DFT results

C₂H₆N₁₀O₂ (P-1), +2% biaxial strain in the (001) plane, other dimensions held
functional: HSE06+D3
theoretical VBM–CBM gap: 4.72 eV

layered perovskite Sr₂MoO₄, +2% uniaxial strain along [001]
functional: DFT-r2SCAN
theoretical VBM–CBM gap: 0.00 eV
experiment: unstrained Sr2MoO4 (I4/mmm): band gap = 0 eV (a metal, no gap)

WNi5Al4 (P4/mmm), +3% biaxial strain in the (001) plane, other dimensions held
functional: DFT-HSE06
theoretical VBM–CBM gap: 0.00 eV

C6H8N2O2 (P21/c), at 2 GPa
functional: DFT (LDA)
theoretical VBM–CBM gap: 2.12 eV

Sb₂S₂Se (I4₁md)
functional: MVS
theoretical VBM–CBM gap: 2.11 eV
experiment: Sb2S2Se (alloy, Pnma): band gap = 1.42 eV (film, optical transmission)

intermetallic ZrAu₂Al (P6₃/mmc), -2.4% biaxial strain in the (0001) plane, other dimensions held
functional: DFT-HSE06
theoretical VBM–CBM gap: 0.00 eV

ZnSnSeTe (P3m1)
functional: DFT (LDA)
theoretical VBM–CBM gap: 0.00 eV

cadmium tin sulfide CdSnS₂ (Pmmm), on the lattice of SnPbS2
functional: DFT-PBEsol
theoretical VBM–CBM gap: 0.00 eV

KO (Cmce), +0.75% uniaxial strain along [100]
functional: TASK
theoretical VBM–CBM gap: 4.68 eV

intermetallic MnFe₈Pd₂Ni (Pmm2)
functional: HISS
theoretical VBM–CBM gap: 0.00 eV

intermetallic LaPt₄Al₂ (I4/mmm)
functional: BEEF-vdW
theoretical VBM–CBM gap: 0.00 eV

intermetallic Co₅Al₃ (P3m1), on the lattice of Cu5Al3
functional: PBEsol+DMFT
theoretical VBM–CBM gap: 0.00 eV

intermetallic Ag₄Co (Ibam)
functional: r2SCAN-L
theoretical VBM–CBM gap: 0.00 eV

CdSeO₄ (Cmcm)
functional: HISS
theoretical VBM–CBM gap: 5.21 eV

Ti₃Si₂O (C2/m)
functional: DFT-HSE06
theoretical VBM–CBM gap: 0.00 eV

HfPtGe (Pnma)
functional: HSE12s
theoretical VBM–CBM gap: 0.00 eV